crystal & space group & expt. & theory & remark & formation enthalpy [eV/atom] \\
\hline
InGaSb$_{2}$ & P3m1, no. 156 & - & DFT (PBE) & - & -0.1 \\
silver tellurite (Ag$_{2}$TeO$_{3}$) & C2/m, no. 12 & - & DFT (PBE) & - & -0.4 \\
L12 Fe$_{3}$Ga & - & - & DFT (PBEsol) & - & -0.1 \\
SrMgAgN & F-43m & - & DFT (PBEsol) & - & 0.3 \\
RbLiClBr & R3m, no. 160 & - & r2SCAN+D4 & - & -2.0 \\
TiCo & R$\bar{3}$m, no. 166 & TiCo (Pm-3m): formation enthalpy = -82.6 kJ/mol (298 K, direct synthesis calorimetry) & DFT (PBE) & - & -0.1 \\
KAgO & F$\bar{4}$3m, no. 216 & - & PW91 & - & -0.4 \\
FeBN$_{2}$ & P$\bar{6}$m2, no. 187 & - & DFT-LDA & - & -0.2 \\
gallium antimonide (GaSb) & P4/mmm, no. 123 & GaSb (F-43m): formation enthalpy = -41.8 kJ/mol (298 K) & rev-vdW-DF2 & doubtful: it includes the strain energy of another functional's geometry & 0.1 \\
Sr$_{2}$TiNbO$_{6}$ & P4/mmm, no. 123 & - & LAK & doubtful: it includes the strain energy of another functional's geometry & -3.4 \\
SnSi$_{5}$C$_{2}$Ge$_{4}$ & Cm, no. 8 & - & DFT (PBEsol) & doubtful: it includes the strain energy of another functional's geometry & 0.2 \\
Ga$_{3}$Al$_{3}$PAs$_{5}$ & P3m1, no. 156 & - & PBE+D3 & doubtful: it includes the strain energy of another functional's geometry & -0.4 \\
SrHg$_{2}$SnO$_{5}$ & P3m1, no. 156 & - & revPBE+D3(BJ) & doubtful: it includes the strain energy of another functional's geometry & -0.9 \\
Ca$_{3}$NF$_{3}$ & Pm$\bar{3}$m, no. 221 & - & DFT (PBE) & - & -2.8 \\
CrMnSeTe & P3m1, no. 156 & - & DFT-LDA & doubtful: it includes the strain energy of another functional's geometry & 0.2 \\
Na2MgSiO4 & C2221 & - & MACE-MPA-0 (machine-learned potential) & - & -2.6 \\
Li$_{2}$BC$_{2}$ & I4/mmm, no. 139 & - & DFT (PBEsol) & - & 0.8 \\
Pt$_{3}$Ni$_{3}$GeSi$_{2}$ & Pm, no. 6 & - & MACE-MPA-0 (machine-learned potential) & - & -0.5 \\
CuZnO$_{2}$ & P3m1, no. 156 & - & SevenNet-l3i5 (machine-learned potential) & - & -0.9 \\
InAl2AsP2 & Cm & - & DFT (PBE) & - & -0.5 \\
InGa2P2As & I-4m2 & - & r2SCAN meta-GGA & - & -0.4 \\
gamma-cobalt orthosilicate & - & Co2SiO4 (Pnma): formation enthalpy = -353 kcal/mol (single crystal, 298 K) & rSCAN & doubtful: it includes the strain energy of another functional's geometry & -1.9 \\
W$_{3}$TeO$_{12}$ & Amm2, no. 38 & - & DFT (PBE) & doubtful: it includes the strain energy of another functional's geometry & -1.8 \\
Sr$_{2}$TiSnO$_{6}$ & Pmm2, no. 25 & - & DFT (PBEsol) & - & -2.8 \\
kagome FeSn & P6/mmm & - & r2SCAN meta-GGA & not the ground state; doubtful & 0.0 \\
SiTi & I$\bar{4}$m2, no. 119 & SiTi (Pnma): formation enthalpy = -143 kJ/mol, or -0.741 eV/atom (mass spectrometry) & PET-MAD-S 1.6 (machine-learned potential) & - & -0.2 \\
InGaN$_{2}$ & Pmc2$_{1}$, no. 26 & - & PET-OMAD-S+D3(BJ) (machine-learned potential) & - & -0.4 \\
zinc selenate (ZnSeO$_{4}$) & Pnma, no. 62 & ZnSeO4 (phase not stated): formation enthalpy = -674 kJ/mol & MACE-MPA-0 (machine-learned potential) & - & -1.1 \\
Zr$_{2}$S$_{2}$SeTe & P3m1, no. 156 & - & vdW-DF-cx & doubtful: it includes the strain energy of another functional's geometry & -1.5 \\
TiNi2Au & Fm-3m & - & DFT-LDA & doubtful: it includes the strain energy of another functional's geometry & -0.3 \\
Ag$_{6}$MnO$_{4}$ & P6$_{3}$mc, no. 186 & - & DFT (PBE) & doubtful: it includes the strain energy of another functional's geometry & -0.3 \\
SnGeSe$_{2}$ & Pm, no. 6 & - & DFT (PBEsol) & - & -0.3 \\